Calculated properties

Compound; Method; Computed band gap [eV]; measured
baddeleyite (zirconium(IV) oxide); PBE; 3.66; band gap 5.5 eV